Task: estimate the PBE0@PBE result for aluminium niobate (AlNbO4) (P-4m2) (at 10 GPa).
Answer: calculated bandgap energy 5.02 eV

Q: What does MACE-MPA-0 (machine-learned potential) give for Ge2Au2Te5 (P-3m1) (remark: doubtful: it includes the strain energy of another functional's geometry)?
A: The formation enthalpy is -0.07 eV/atom.

Q: What does revTPSS give for rutile vanadium dioxide (-2.4% biaxial strain parallel to (001))?
A: The net magnetization is 0.33 μB per atom.

Q: What does r²SCAN give for hexagonal diamond silicon (under uniaxial strain of +0.8% in the [0001] direction)?
A: The m_e* is 0.27 m_0.
Experimentally, unstrained Si (phase not stated) has an electron mass of 0.19 m_e (smallest effective mass).

Task: estimate the TASK result for titanium orthosilicate (TiSiO4) (Cmmm).
Answer: calculated smallest direct gap 1.914 eV

Task: estimate the GGA-PBE result for Rh2O3 (R-3c) (-0.8% biaxial strain in the (0001) plane).
Answer: min. optical phonon freq. at Γ (imag. as negative) 187.3 cm⁻¹

Task: estimate the HSE06@PBE result for ZrSrN2 (R-3m).
Answer: calculated bandgap energy 1.35 eV

Q: What does DFT-LDA give for an isolated sheet of GaInSeTe?
A: The calculated smallest direct gap is 0.319 eV.

Q: What does HSE06@PBE give for orthorhombic CaCl2 (Pnnm) (+2.4% biaxial strain in the (010) plane)?
A: The calculated smallest direct gap is 6.814 eV.
Experiment gives unstrained CaCl2 (Pnnm) a band gap of 10.5 eV (single crystal, XPS and quantum yield).

Q: What does GGA-PBE give for CuInS2 (P3m1)?
A: The formation enthalpy is -0.43 eV/atom.
As measured, CuInS2 (I-42d) has a formation enthalpy of -222 kJ/mol (give or take 0.034, from 902 to 1,110 K, by Knudsen-cell mass spectrometry).

Task: estimate the r²SCAN result for Sr2TaSnO6 (Fm-3m).
Answer: volume 14.3 A^3/atom

Task: estimate the DFT-LDA result for NbTaV2Se8 (C2/m).
Answer: volume 19.3 A^3/atom